Calculated properties

When Pt₅Pd₃Fe [Imm2] (spins ferromagnetic) is calculated with HSE, the net moment is 0.81 μB/atom.

When Mn3N2 [I4/mmm] (+2% biaxial strain in the (001) plane) is calculated with GGA-PBEsol (remark: not the ground state), the net moment is 1.32 μB/atom.

We ran HISS on Zn₂Cu₂Co₂ZrHf [P-4m2] and found that its net moment is 0.45 μB/atom.

When Ni₂PtIr₃ [P3m1] is calculated with MS-PBEl, the net moment is 0.36 μB/atom.

When V₂MgO₅ [Cmcm] (+1.12% shear strain between [001] and [100]) is calculated with HSE, the net moment is 0.25 μB/atom.

When Sn₂CrO₆ [P4₂/mnm] is calculated with WC, the net moment is 0.22 μB/atom.

We ran GGA-PBEsol on Pt₃V [P6₃/mmc] (spins ferromagnetic) and found that its net moment is 0.14 μB/atom. In experiments on Pt3V (Pm-3m), the saturation moment per atom is 0.025 μB (4.2 K, high-field magnetization to 150 kOe).

When Ni₃PtCo₂Fe₄ [Amm2] is calculated with vdW-DF2, the net moment is 1.55 μB/atom.

When SnCr₃N [Pm-3m] is calculated with GGA-PBEsol, the net moment is 0.00 μB/atom.

We ran r²SCAN on Ga₉Mn₃Y [C2/m] (+1.5% uniaxial strain along [001]) and found that its net moment is 0.67 μB/atom.

When Hf2VS2Se4 [P-3m1] (-0.8% uniaxial strain along [0001]) is calculated with LDA, the net moment is 0.12 μB/atom.

We ran r²SCAN on Ni₅PtPd₂ [Cmmm] and found that its net moment is 0.64 μB/atom.

We ran HSE on GaIr₄Mn₃ [Pmmm] (-2.4% biaxial strain in the (001) plane, other dimensions held) and found that its net moment is 1.41 μB/atom.

We ran GGA-PBEsol on hcp Co [P63/mmc] (-1.6% uniaxial strain along [1-100]) and found that its net moment is 1.55 μB/atom. In the lab, unstrained Co (P63/mmc) shows a saturation moment per atom of 1.7 μB (0 K).

When PdCo₂Fe₄Mn [P4/mmm] is calculated with HSE, the net moment is 2.56 μB/atom.

When Ga₂Co₅Fe [I4/mmm] is calculated with LDA, the net moment is 1.09 μB/atom.